{"compound": "trigonal ordered AlP0.25As0.5Sb0.25", "space_group": "P3m1", "method": "SevenNet-0 (machine-learned potential)", "bulk elastic modulus [GPa]": 66}
{"compound": "trigonal Sc2GaN3", "space_group": "P-3m1", "method": "DFT (PBE)", "V/N [Å3/atom]": 10.9}
{"compound": "monoclinic ordered Hf0.5Zr0.5GeO4", "space_group": "Cm", "method": "r2SCAN meta-GGA", "electron effective mass [mₑ]": 0.55}
{"compound": "trigonal WVS3Se", "space_group": "P3m1", "system": "uniaxial strain ∥ [11-20]: +2%", "method": "PBE+D3(BJ)", "net magnetization [μB/atom]": 0.14}
{"compound": "NbTi3O8", "space_group": "Immm", "method": "PET-OMat-S (machine-learned potential)", "minimum optical phonon frequency ω_min at the Γ point (imaginary modes negative) [cm⁻¹]": 74.45}
{"compound": "tetragonal ordered Cd0.5Zn0.5S", "space_group": "P-4m2", "system": "in the CdZnSe2 lattice", "method": "DFT (PBEsol)", "remark": "without LO-TO splitting", "highest optical phonon frequency at Γ [cm⁻¹]": 252}
{"compound": "β-cobalt", "method": "DFT (PBE)", "c12 [GPa]": 185.4, "c44 [GPa]": 143.9, "max. atomic spin moment ms [Bohr magnetons]": 1.682, "experimental value": "C12 160 GPa (298 K), C44 92 GPa (298 K); Co (cubic close-packed (fcc), nanocrystalline, Fm-3m): ordered moment 1.8 μB (film, 21.6 nm, for Co, 300 K, SQUID magnetometry)"}
{"compound": "tetragonal Sn4ZnSe5", "space_group": "I4/mmm", "system": "at 3 GPa", "method": "DFT (PBEsol)", "V/N [Å3/atom]": 23.8}
{"compound": "rhombohedral Al2CO (aluminum monoxycarbide)", "space_group": "R3m", "method": "SevenNet-l3i5 (machine-learned potential)", "c44 [GPa]": 60.55}
{"compound": "NaFeAs", "space_group": "P4/nmm", "system": "+1% uniaxial strain along [001]", "method": "revPBE", "remark": "doubtful", "density of states N(E) averaged over approximately EF ± 0.2 eV [states/eV per atom]": 0.516}
{"compound": "rhombohedral ZnSiN2 (zinc silicon nitride)", "space_group": "R3m", "method": "r²SCAN+rVV10", "computed band gap [eV]": 1.15}
{"compound": "orthorhombic ordered W0.75Mo0.25O3", "space_group": "Cmmm", "method": "DFT-LDA", "cell length a [angstrom]": 7.571, "lattice parameter b [angstrom]": 15.14, "unit-cell parameter c [angstrom]": 3.786, "D_calc [g cm⁻³]": 6.423, "mean nearest-neighbour (NN) spacing [angstrom]": 1.891, "min. W–1NN distance [angstrom]": 1.892}
{"compound": "tetragonal Rb2CsScF6", "space_group": "I4/m", "system": "+2.4% equibiaxial strain in (110)", "method": "HSE06 hybrid DFT", "computed band gap [eV]": 7.91}
{"compound": "tetragonal ordered ZnSe0.8Te0.2", "space_group": "I-4m2", "system": "shear strain of +3% between the [110] and [001] directions", "method": "Stillinger-Weber (force field)", "energy relative to the unstrained structure [meV/atom]": 2.161, "shearing stress [GPa]": 0.973}
{"compound": "tetragonal IrPtAgAl", "space_group": "P4mm", "method": "DFT (PBE)", "minimum optical phonon frequency ω_min at the Γ point (imaginary modes negative) [cm⁻¹]": 70.81}
{"compound": "orthorhombic Ni3Cu3Sn2", "space_group": "Pmm2", "method": "DFT (PBE)", "cell length a [angstrom]": 4.349, "lattice parameter b [angstrom]": 5.428, "unit-cell parameter c [angstrom]": 4.642, "D_calc [g cm⁻³]": 9.155, "mean nearest-neighbour (NN) spacing [angstrom]": 2.605, "min. Ni–1NN distance [angstrom]": 2.572}
{"compound": "PbSe", "system": "sheet", "method": "r2SCAN meta-GGA", "computed smallest valence-to-conduction band gap at the same k-point [eV]": 2.455}
{"compound": "hexagonal WS2 (tungsten disulfide)", "space_group": "P63/mmc", "system": "-3% equibiaxial strain in (0001)", "method": "PBE+D3(BJ)", "εs": 11.6}
{"compound": "cubic K2SeBr6 (potassium hexabromoselenate)", "space_group": "Fm-3m", "system": "uniaxial strain ∥ [110]: -0.5%", "method": "PET-OMat-S (machine-learned potential)", "V/N [Å3/atom]": 34.1, "experimental value": "unstrained K2SeBr6 (Fm-3m): volume 30.91 Å³/atom (diffraction)"}
{"compound": "hexagonal ordered TiTa1.5Nb0.5N3", "space_group": "P-6m2", "method": "DFT (PBEsol)", "D_calc [g cm⁻³]": 11.20, "mean nearest-neighbour (NN) spacing [angstrom]": 2.156, "cell length a [angstrom]": 2.938, "unit-cell parameter c [angstrom]": 16.17, "average distance from the Ti site to its 6 nearest neighbors [angstrom]": 2.142}
{"compound": "monoclinic Y2GeSiO7", "space_group": "Cm", "method": "r2SCAN meta-GGA", "V/N [Å3/atom]": 13.6}
{"compound": "PtNi5Si3", "space_group": "Amm2", "system": "+2.4% biaxial strain in the (001) plane", "method": "PET-OMat-S (machine-learned potential)", "remark": "doubtful: it relaxed to a cell whose proportions differ from the given one's by over 8%", "V/N [Å3/atom]": 12.3}
{"compound": "trigonal ordered In0.5Ga0.5P0.5Sb0.5", "space_group": "P3m1", "system": "+0.5% equibiaxial strain in (0001)", "method": "PET-OMat-S (machine-learned potential)", "V/N [Å3/atom]": 28.4}
{"compound": "Ge3Ga2Te6", "space_group": "R3m", "system": "-1% biaxial strain in the (0001) plane", "method": "rev-vdW-DF2", "out-of-plane strain ε⊥ for the (0001) orientation [%]": 1.245}